First-principles data

Q: What does HSE06 hybrid DFT give for an Al substitutional on In (Al_In) (site 3 of 3) in Ga2In3Sc3N8 (Pm) (1 out of 6)?
A: The calculated widest band gap in the vicinity of the Fermi level is 2.600 eV and the calculated E_LUMO − E_HOMO is 2.600 eV.

Q: What does HSE06 hybrid DFT give for a Br substitutional on P (Br_P) in chalcopyrite SnZnP2 (I-42d) (1 out of 16) (remark: doubtful: this method may have relaxed the cell to another structure than the given one)?
A: The calculated widest band gap in the vicinity of the Fermi level is 1.170 eV and the calculated E_LUMO − E_HOMO is 1.170 eV.
Experiment gives SnZnP2 (chalcopyrite, I-42d) a band gap of 1.45 eV (300 K, direct, undoped).

Task: estimate the DD-r²SCANH+SOC result for neutral Hg on the Zn site (Hg_Zn) (next to 3 S and 1 Se) in Zn2HgSSe2 (P3m1) (24-atom supercell).
Answer: calculated widest band gap in the vicinity of the Fermi level 0.992 eV and calculated E_LUMO − E_HOMO 0.992 eV

Q: What does HSE06 hybrid DFT give for a neutral Cl vacancy (site 1 of 2) in LiAgPb2Cl6 (R3) (40-atom cell)?
A: The calculated widest band gap in the vicinity of the Fermi level is 1.923 eV, the calculated E_LUMO − E_HOMO is 1.017 eV, the M_tot per cell is 1 μB and the maximum local spin moment is 0.198 μB.

Task: estimate the HSE06 hybrid DFT result for WCdBa2O6 (I4/m).
Answer: calculated widest band gap in the vicinity of the Fermi level 4.696 eV and calculated E_LUMO − E_HOMO 4.696 eV

Q: What does RS-DDH give for a Sr substitutional on La (Sr_La) in TaLaBa2O6 (C2/m) (1 out of 4) (remark: doubtful: the k-mesh, or the interpolation on it, may be too coarse)?
A: The calculated widest band gap in the vicinity of the Fermi level is 4.832 eV and the calculated E_LUMO − E_HOMO is 0.431 eV.

Task: estimate the HSEsol result for a neutral S-site vacancy (V_S) (site 1 of 2) in MgS (Pmmn) (72-atom supercell).
Answer: calculated widest band gap in the vicinity of the Fermi level 2.850 eV and calculated E_LUMO − E_HOMO 2.850 eV

Task: estimate the TPSSh result for open-framework Si (Si24).
Answer: calculated widest band gap in the vicinity of the Fermi level 1.039 eV and calculated E_LUMO − E_HOMO 1.039 eV
In experiments on it, the band gap is 1.3 eV (open-framework Si24, quasidirect).

Q: What does GW (G0W0@r²SCAN) give for Ca3GeN3 (R-3)?
A: The calculated widest band gap in the vicinity of the Fermi level is 1.314 eV and the calculated E_LUMO − E_HOMO is 1.314 eV.

Q: What does HSE06 hybrid DFT give for a Si substitutional on Ge (Si_Ge) (site 1 of 2) in CuGe2As3 (Cc) (1 out of 12) (remark: doubtful: the cell isn't fully relaxed)?
A: The calculated widest band gap in the vicinity of the Fermi level is 0.263 eV and the calculated E_LUMO − E_HOMO is 0.263 eV.

Q: What does HSE06 hybrid DFT give for neutral Na on the Rb site (Na_Rb) in Na2RbCsSe2 (P4mm) (24-atom supercell)?
A: The calculated widest band gap in the vicinity of the Fermi level is 2.704 eV and the calculated E_LUMO − E_HOMO is 2.704 eV.

Q: What does HSE06 hybrid DFT give for a Bi substitutional on W (Bi_W) in scheelite-type WBaO4 (1 out of 4)?
A: The calculated widest band gap in the vicinity of the Fermi level is 2.865 eV, the calculated E_LUMO − E_HOMO is 0.252 eV, the M_tot per cell is 1 μB and the maximum local spin moment is 0.429 μB.

Task: estimate the DD-r²SCANH result for a Se substitutional on Br (Se_Br) in AcOBr (P4/nmm) (12.5% Se-doped).
Answer: calculated widest band gap in the vicinity of the Fermi level 3.296 eV, calculated E_LUMO − E_HOMO 2.422 eV, M_tot per cell 1 μB and maximum local spin moment 0.703 μB

Task: estimate the HSE06 hybrid DFT result for InGa7As8 (Pm).
Answer: calculated widest band gap in the vicinity of the Fermi level 1.095 eV and calculated E_LUMO − E_HOMO 1.095 eV

Q: What does HSE06 hybrid DFT give for a neutral N-site vacancy (V_N) (site 3 of 5) in GaInN2 (Amm2) (32-atom supercell)?
A: The calculated widest band gap in the vicinity of the Fermi level is 2.221 eV and the calculated E_LUMO − E_HOMO is 0.000 eV.
Experimentally, In0.5Ga0.5N (alloy, wurtzite, P63mc) has a band gap of 1.75 eV (film, 295 K, optical absorption).

Q: What does CAM-B3LYP give for a Se substitutional on Ge (Se_Ge) in GeSb2Te4 (R3m) (1 out of 4) (remark: doubtful)?
A: The calculated widest band gap in the vicinity of the Fermi level is 2.565 eV and the calculated E_LUMO − E_HOMO is 2.565 eV.

Q: What does DFT (PBEsol) give for an atomically thin sheet of MnCa2I6?
A: The calculated widest band gap in the vicinity of the Fermi level is 1.895 eV and the calculated E_LUMO − E_HOMO is 1.895 eV.

Q: What does HSE06 hybrid DFT give for CuNbO3 (P-1)?
A: The calculated widest band gap in the vicinity of the Fermi level is 2.398 eV and the calculated E_LUMO − E_HOMO is 2.398 eV.
As measured, CuNbO3 (C2/m) has a band gap of 2.0 eV (approximate value).

Task: estimate the DFT (PBEsol) result for a Ru substitutional on Bi (Ru_Bi) in Bi4Ge3O12 (I-43d) (1 out of 8) (remark: doubtful).
Answer: calculated widest band gap in the vicinity of the Fermi level 0.990 eV
In experiments on undoped Bi4Ge3O12 (eulytite, I-43d), the band gap is 4.1 eV (298 K, approximate value).

Task: estimate the SG4 result for OsRbCsO4 (I-4) (remark: doubtful).
Answer: calculated widest band gap in the vicinity of the Fermi level 1.524 eV

Task: estimate the DFT (PBEsol) result for Cr2CoO4 (I41/amd) (remark: doubtful: two programs disagree under PBEsol).
Answer: calculated widest band gap in the vicinity of the Fermi level 0.431 eV and calculated E_LUMO − E_HOMO 0.431 eV
Measurements on Cr2CoO4 (Fd-3m) find a band gap of 2.5 eV (single crystal, 10 K, optical conductivity onset from reflectivity).

Task: estimate the HSE06 hybrid DFT result for Bi substituting for Mg in chalcopyrite MgSiAs2 (I-42d) (1 in 16).
Answer: calculated widest band gap in the vicinity of the Fermi level 0.951 eV and calculated E_LUMO − E_HOMO 0.000 eV
Measurements on undoped MgSiAs2 (I-42d) find a band gap of 1.83 eV.

Task: estimate the SCAN0 result for a Cl substitutional on F (Cl_F) in Cs3H2F (I4/mmm) (1 out of 5).
Answer: calculated widest band gap in the vicinity of the Fermi level 4.538 eV and calculated E_LUMO − E_HOMO 4.538 eV

Task: estimate the r²SCAN0 result for a neutral Ag-site vacancy (v_Ag) in AgV2O6 (P-1) (36-atom supercell).
Answer: calculated widest band gap in the vicinity of the Fermi level 1.528 eV, calculated E_LUMO − E_HOMO 0.926 eV, M_tot per cell 1 μB and maximum local spin moment 0.342 μB

Q: What does rSCAN give for Fe substituting for Ge in NaGaGeS4 (I-4) (1 in 4) (remark: doubtful)?
A: The calculated widest band gap in the vicinity of the Fermi level is 0.915 eV.

Q: What does rVV10 give for an Al substitutional on Ga (Al_Ga) (site 3 of 4) in Ga4SeS3 (P-6m2) (1 out of 32)?
A: The calculated widest band gap in the vicinity of the Fermi level is 0.883 eV and the calculated E_LUMO − E_HOMO is 0.883 eV.

Task: estimate the HISS result for W substituting for Si in β-Y2Si2O7 (C2/m) (1 in 6).
Answer: calculated widest band gap in the vicinity of the Fermi level 3.872 eV, calculated E_LUMO − E_HOMO 3.256 eV, M_tot per cell 2 μB and maximum local spin moment 0.956 μB

Q: What does HSE06 hybrid DFT give for Hg substituting for Cd (site 1 of 3) in Cd3Zn3Se2Te4 (P3m1) (1 in 12)?
A: The calculated widest band gap in the vicinity of the Fermi level is 1.061 eV and the calculated E_LUMO − E_HOMO is 1.061 eV.

Task: estimate the DD-PBE0 result for neutral P on the Al site (P_Al) (site 5 of 6) in Al6GaPAs6 (R3m) (42-atom supercell).
Answer: calculated widest band gap in the vicinity of the Fermi level 0.661 eV and calculated E_LUMO − E_HOMO 0.649 eV

Q: What does DFT (PBEsol) give for ReAcMgO6 (P312)?
A: The calculated widest band gap in the vicinity of the Fermi level is 1.915 eV and the calculated E_LUMO − E_HOMO is 1.915 eV.

Task: estimate the HSE12 result for an Al substitutional on Ga (Al_Ga) in GaCdSbTe (R3m) (1 out of 7).
Answer: calculated widest band gap in the vicinity of the Fermi level 1.138 eV and calculated E_LUMO − E_HOMO 1.138 eV

Q: What does HSE06 hybrid DFT give for a neutral Te-site vacancy (V_Te) (site 2 of 4) in a sheet of Mo3WSe4Te4 (72-atom supercell)?
A: The calculated widest band gap in the vicinity of the Fermi level is 1.488 eV and the calculated E_LUMO − E_HOMO is 1.488 eV.